First-principles data

| Formula | Symmetry | System | observed | Method | Remark | Formation energy [eV per atom] |
|---|---|---|---|---|---|---|
| TiW3Al2C2 | #187 | - | - | MACE-MPA-0 (machine-learned potential) | - | -0.25 |
| Al8C3Ge3 | #12 | - | - | SevenNet-0 (machine-learned potential) | doubtful: it relaxed to a cell whose proportions differ from the given one's by over 8% | 0.05 |
| Na2CuBr3 | #164 | - | - | PET-MAD-S 1.6 (machine-learned potential) | - | -1.34 |
| Zr5Mn5Si6 | #157 | - | - | DFT-PBE | - | -0.49 |
| HfNiGe5 | #123 | - | - | DFT-PBEsol | - | -0.08 |
| Hg2SSe | #156 | - | - | PET-OMat-S (machine-learned potential) | - | -0.15 |
| Mg3Al2S6 | #146 | - | - | DFT-r2SCAN | - | -1.46 |
| Hg2NBr | R3m | - | Hg2NBr (phase not stated): formation enthalpy = 15 kcal/mol | PET-OMat-S+D3(BJ) (machine-learned potential) | - | 0.38 |
| cubic TaC | - | - | formation enthalpy = -144.1 kJ/mol (compiled thermochemical value) | DFT (LDA) | - | -0.68 |
| PbLaScO4 | #107 | - | - | DFT-PBE | - | -2.76 |
| FeO | Fm-3m | started as R-3m | formation enthalpy = -1.38 eV/atom (nominal FeO) | DFT-r2SCAN | doubtful: it includes the strain energy of another functional's geometry | -1.26 |
| WSnTe4 | #156 | - | - | SevenNet-0 (machine-learned potential) | doubtful: it includes the strain energy of another functional's geometry | -0.09 |
| YNi2Si2 | #139 | - | - | DFT-PBE | doubtful: it includes the strain energy of another functional's geometry | -0.86 |
| HoFe2Ni2Si2 | #58 | - | - | DFT-PBE | - | -0.54 |
| MnNiSb2S6 | #5 | - | - | r²SCAN+rVV10 | doubtful: it includes the strain energy of another functional's geometry | -0.34 |
| ZrTaAlC | P3m1 | - | - | optB88-vdW | doubtful: it includes the strain energy of another functional's geometry | -0.65 |
| Cu3NiO4 | #31 | - | - | PBE+U | - | -0.75 |
| Sc5AlN6 | C2/m | - | - | DFT-PBEsol | - | -1.92 |
| Hf2ZrNbO8 | #65 | - | - | LAK | doubtful: it includes the strain energy of another functional's geometry | -3.58 |
| In2AlP2As | #8 | - | - | DFT (LDA) | - | -0.33 |
| Ta2NbPO2 | #6 | - | - | DFT-PBEsol | - | -1.27 |
| PbHgTe2 | #115 | - | - | DFT-PBEsol | - | -0.07 |
| Ti2Pt2GeSi | Pmn21 | - | - | MACE-MPA-0 (machine-learned potential) | - | -0.92 |
| CoCdSi2As2 | #160 | - | - | AM05 | doubtful: it includes the strain energy of another functional's geometry | 0.08 |
| CdZnSe2 | #115 | - | - | DFT (LDA) | - | -0.53 |
| KAgCl2 | #164 | - | - | PBE+D4 | - | -1.20 |
| BaNCTeCl | #11 | - | - | DFT-PBE | - | -0.94 |
| ReSSe | P63mc | - | - | LAK | doubtful: it includes the strain energy of another functional's geometry | -0.11 |
| Hf2Zr4CS5 | #156 | - | - | SevenNet-0 (machine-learned potential) | doubtful: it relaxed to a cell whose proportions differ from the given one's by over 8% | -1.38 |
| EuTb2Cr2O7 | #12 | - | - | PBE+U | - | -3.18 |
| WNbSe2Te2 | #156 | - | - | rev-vdW-DF2 | - | -0.41 |
| ScGaO3 | R3c | - | - | SevenNet-0 (machine-learned potential) | - | -2.69 |